DFT results

| compound | space group | system | theory | remark | result | lab value |
|---|---|---|---|---|---|---|
| Mo₂TiWSe₈ | Imm2 | point defect Mo_Se⁰ (site 1 of 4), 24 atoms/cell | SG4 | doubtful: the cells may differ in a second way, such as a distortion that only some of them made, so their differences needn't come from the stated change | density of states within about 0.4 eV of the Fermi energy 0.295 states/eV per atom | - |
| TiSi₆C₇ | Imm2 | - | DFT-r2SCAN | - | unit-cell parameter a 3.105 angstrom; length of lattice vector b 21.96 angstrom; lattice constant c 4.400 angstrom | - |
| BiFeBa₂O₆ | Fm3̄m | (110)-oriented surface, 8.7 Å slab | DFT-HSE06 | not the ground state | E_vac − E_VBM 5.8 eV | - |
| GaNa₃F₆ | R3̄ | point defect Ge_Ga, substitution level 1/4 | PET-OMat-S (machine-learned potential) | - | substitution energy 2.3 eV | - |
| Nb₄GeC₂Sb | P6̄m2 | point defect Si_Ge, substitution level 1/4 | DFT-r2SCAN | - | density of states within about 0.4 eV of the Fermi energy 0.439 states/eV per atom | - |
| In₆N₂P₃As | P3m1 | point defect Ge_P (site 1 of 3), substitution level 1/9 | DFT-r2SCAN | - | substitution energy 1.6 eV | - |
| Ca2CoTeO6 | P21/c | - | HISS | - | calculated widest band gap in the vicinity of the Fermi level 4.480 eV; calculated HOMO-LUMO gap 4.480 eV; largest on-site spin moment 2.721 Bohr magnetons | ordered moment = 2.37 μB (for Co, 2.2 K, neutron powder diffraction) |
| NiTa₂Ge | P2₁/m | - | PET-OMat-S (machine-learned potential) | without LO-TO splitting | top zone-centre optical mode 293 cm⁻¹ | - |
| La₆NO₅ | C2/m | point defect Sr_La (site 1 of 2), substitution level 1/18 | DFT-r2SCAN | - | unit-cell parameter a 6.334 angstrom; length of lattice vector b 10.97 angstrom; lattice constant c 6.340 angstrom; ⟨d_NN⟩ (dopant site, 6-fold coordination) 2.579 angstrom; volumetric strain based on volume per atom 0.007 % | - |
| Zn₄Pt₄La₃ | C2/m | point defect Cd_Zn, substitution level 1/12 | DFT-HSE06 | - | density of states within about 0.4 eV of the Fermi energy 0.436 states/eV per atom | - |
| Y₆CSe₅ | C2/m | (010)-oriented surface, 5.9 Å slab | DFT-r2SCAN | - | density of states within about 0.2 eV of the Fermi energy 0.651 states/eV per atom | - |
| Cs2SnBr4I2 | I4/mmm | (100) surface, 11.9 Å film | DFT-HSE06 | - | calculated min. direct gap 2.194 eV | Cs2SnBr4I2 (alloy, Fm-3m): band gap = 1.63 eV (film, from diffuse reflectance spectra) |
| TlTbSe₂ | R3̄m | (112̄0)-oriented surface, 6.2 Å slab | DFT-HSE06 | doubtful: this k-mesh is coarse for a metal | E_vac − E_VBM 4.3 eV | - |
| L12 InPt₃ | - | point defect Nb_In, substitution level 1/8 | DFT-HSE06 | doubtful | substitution energy -2.0 eV | - |
| Al₆Au₃Sr₂ | P6̄2m | (101̄0)-oriented surface, 13.7 Å slab | SG4 | doubtful: it includes the strain energy of another functional's geometry | surface energy σ 1.0 J/m^2 | - |
| SnIn₂Ag₅ | Pmmm | - | PET-OMAD-S (machine-learned potential) | - | isotropic shear modulus μ (Hill approximation) 11.69 GPa; Hill-averaged Young's modulus 33.49 GPa; Poisson's ratio (Hill) 0.432 | - |
| Cu₈AuAgCa₄As₆ | I4̄2m | - | DFT-PBEsol | - | atomic volume 17 Å³/atom | - |
| Mn₂CaNP | Cmcm | (100)-oriented surface, 5.3 Å slab | DFT-r2SCAN | - | surface energy σ 1.4 J/m^2 | - |
| HgTl₂Br₄ | C2/m | (001)-oriented surface, 7.4 Å slab | DFT-PBEsol | - | electron affinity (EA) 3.4 eV | - |
| RhMn₂Se₄ | P1 | point defect v_Se⁰ (next to 4 Mn and 1 Rh), 35 atoms/cell | DFT-PBEsol | - | density of states within about 0.4 eV of the Fermi energy 0.603 states/eV per atom; largest on-site spin moment 3.318 Bohr magnetons | - |
| MnTiSc₂Si₂ | P4̄m2 | point defect Hᵢ⁰, 24 atoms/cell | DFT-r2SCAN | doubtful | density of states within about 0.4 eV of the Fermi energy 0.565 states/eV per atom; spin polarisation in the vicinity of the Fermi level -21.98 %; M_tot per cell 4.707 Bohr magnetons; largest on-site spin moment 3.172 Bohr magnetons | - |
| CoSn2 | I4/mcm | Al substituting for Co, 1 in 8 | r2SCAN+rVV10 | - | density of states within about 0.4 eV of the Fermi energy 0.500 states/eV per atom | - |
| Cu₃Si | Pm3̄m | (111)-oriented surface, 8.3 Å slab | DFT-PBEsol | - | surface energy σ 1.3 J/m^2 | - |
| SnZn₃Y₄ | R3̄m | - | DFT-HSE06 | doubtful: it includes the strain energy of another functional's geometry | enthalpy of formation -0.5 eV atom⁻¹ | - |